First-principles data

Q: What does DFT-HSE06 give for wolframite-type NbScO$_4$ (P2/c)?
A: The volume is 11.6 Å^3/atom.

Q: What does DFT-r2SCAN give for Zr2PdSb3 (P-4m2)?
A: The volume is 22.5 Å^3/atom.

Q: What does DFT-HSE06 give for tetragonal Ni$_2$PtZnN (P4/mmm)?
A: The volume is 11.3 Å^3/atom.

Q: What does r2SCAN+rVV10 give for monoclinic In$_2$SrI$_4$ (C2/m) (-1.6% biaxial strain in the (010) plane)?
A: The volume is 41.0 Å^3/atom.

Task: estimate the DFT-PBEsol result for rhombohedral ZrSc$_2$CaO$_6$ (R3).
Answer: volume 12.3 Å^3/atom

Q: What does SOGGA11 give for orthorhombic B$_3$N$_2$P (Imm2)?
A: The volume is 7.5 Å^3/atom.

Q: What does DFT (LDA) give for InAl7N5AsP2 (Pm)?
A: The volume is 14.1 Å^3/atom.

Q: What does DFT-PBEsol give for zincblende CoN (-3% uniaxial strain along [110])?
A: The volume is 9.2 Å^3/atom.

Q: What does DFT (LDA) give for orthorhombic NbTaGe$_2$Si$_2$ (Amm2)?
A: The volume is 15.1 Å^3/atom.

Task: estimate the DFT-HSE06 result for Ba2SeTe (R-3m).
Answer: volume 39.9 Å^3/atom

Q: What does DFT-PBEsol give for InSb-IV (Cmcm) (+1.2% uniaxial strain along [100])?
A: The volume is 27.3 Å^3/atom.
When unstrained InSb (F-43m) is measured, the volume is 33.85 Å³/atom (diffraction).

Q: What does DFT-PBEsol give for rhombohedral Nb$_3$Ta$_2$TiC$_3$ (R3)?
A: The volume is 13.5 Å^3/atom.

Q: What does r2SCAN+D3(BJ)-ATM give for Ag2ScGaSe2Te2 (C2)?
A: The volume is 28.7 Å^3/atom.

Task: estimate the HSE06+D3 result for Sc2Se3 (R-3m).
Answer: volume 24.5 Å^3/atom

Q: What does DFT (LDA) give for trigonal Ga$_3$InPSb$_3$ (P3m1)?
A: The volume is 27.1 Å^3/atom.

Task: estimate the SevenNet-l3i5 (machine-learned potential) result for orthorhombic Co$_4$La$_2$Si$_3$Ge (Amm2).
Answer: volume 16.4 Å^3/atom

Q: What does DFT-PBEsol give for trigonal Ga$_9$NAs$_8$ (P31m) (+0.8% biaxial strain in the (10-10) plane)?
A: The volume is 21.4 Å^3/atom.

Task: estimate the HISS result for orthorhombic MnHg$_4$Se$_2$Te$_3$ (Imm2) (remark: not the ground state).
Answer: volume 31.8 Å^3/atom

Task: estimate the optB88-vdW result for hexagonal TlY$_2$CsSe$_4$ (P-6m2) (+1% uniaxial strain along [0001]).
Answer: volume 30.8 Å^3/atom

Q: What does vdW-DF3-opt2 give for tetragonal Ga$_2$InP$_2$As (I-4m2) (at 3 GPa)?
A: The volume is 22.2 Å^3/atom.

Q: What does WC give for trigonal GeSe$_2$ (P3$_1$21)?
A: The volume is 27.2 Å^3/atom.

Task: estimate the HISS result for orthorhombic HfZnCu$_2$S$_2$Te$_2$ (Fmm2) (at 4 GPa).
Answer: volume 22.6 Å^3/atom

Q: What does r2SCAN+rVV10 give for rhombohedral AgCuScNaCl$_6$ (R3)?
A: The volume is 22.6 Å^3/atom.

Task: estimate the AM05 result for tetragonal CuAgCaSi$_2$ (I-4m2).
Answer: volume 17.2 Å^3/atom